Calculated properties

HgCdO2 (Cm, monoclinic) was studied in r²SCAN, where its atomic volume equals 15.8 Å^3/atom. Experiment gives HgCdO2 (C2/m) a volume of 15.04 Å³/atom (diffraction).